Computed values

Ruddlesden-Popper Sr2SnO4 (space group I4/mmm), at 1.5 GPa by HSE06 hybrid DFT -> volume 15 Å³ per atom
GaBiTe2 (gallium bismuth telluride) (space group P-1) by DFT-LDA -> electronic density of states near the Fermi level (within about 0.4 eV) 0.352 states/eV per atom
ordered CdS0.5Se0.5 (space group R-3m), +3% shear, axes [1-100] and [11-20] by SevenNet-0 (machine-learned potential) -> energy relative to the unstrained structure 1.441 meV atom⁻¹, shear stress 0.691 GPa
Sr-In-Bi compound Sr2InBi5 (space group Cmmm), +2.25% shear, axes [100] and [010] by HSE06 hybrid DFT -> electronic density of states near the Fermi level (within about 0.2 eV) 0.424 states/eV per atom, energy relative to the unstrained structure 1.520 meV atom⁻¹, shear stress 0.700 GPa
CaAuIn3 (space group I4mm) by DFT (PBEsol) -> formation enthalpy -0.4 eV per atom
Pb2CdSSe2 (space group I4mm) by PET-MAD-S 1.6 (machine-learned potential) -> volume 27 Å³ per atom
K-Au-Sn compound K3AuSn4 (space group Pmmn), at 2 gigapascals by DFT (PBEsol) -> volume 32 Å³ per atom
V-Mo compound V2Mo3 (space group R-3m) by r2SCAN meta-GGA -> formation enthalpy -0.1 eV per atom
Pb3CdS3Se (space group Pmmm) by PET-MAD-S 1.6 (machine-learned potential) -> bulk modulus B0 57 GPa
ZnSiN2 (zinc silicon nitride) (space group R-3m) by PET-OMAD-S (machine-learned potential) -> formation enthalpy 0.3 eV per atom
Mg2NaAlTe4 (magnesium sodium aluminum telluride) (space group I-42m) by DFT (PBEsol) -> conduction-band effective mass 0.18 m_0
YCo5 (space group P6/mmm), +1% uniaxial strain along [11-20] by AM05 -> electronic density of states near the Fermi level (within about 0.2 eV) 1.603 states/eV per atom, degree of spin polarisation around EF -73.95 %, maximum spin magnetic moment on a single atom 1.425 μB; vs measured: unstrained YCo5 (P6/mmm): ordered moment = 1.48 μB (for Co, 290 K, neutron powder diffraction)
corundum-type indium(III) oxide (space group R-3c) by DFT (PBEsol) -> crystal density 7.209 g/cm3, mean NN distance 2.133 Å, lattice parameter a 5.518 Å, c 14.55 Å, mean In-site bond distance (CN = 6) 2.197 Å; vs measured: density = 7.31 g/cm³ (rhombohedral), a = 5.49, c = 14.52 Å (corundum type)
Ba2Sc2O5 (barium scandium oxide) (space group Pbam), at 6 gigapascals by DFT (PBEsol) -> volume 15 Å³ per atom
Co-Rh-Ni compound CoRh6Ni (space group I4/mmm), fixed CoRh6Pt cell by DFT (PBEsol) -> mean NN distance 2.660 Å, mean Ni-site bond distance (CN = 12) 2.667 Å
Sn2H7N3O2 (space group P-1) by rVV10 (remark: doubtful) -> mh* (harmonic average over directions) 1.374 m_0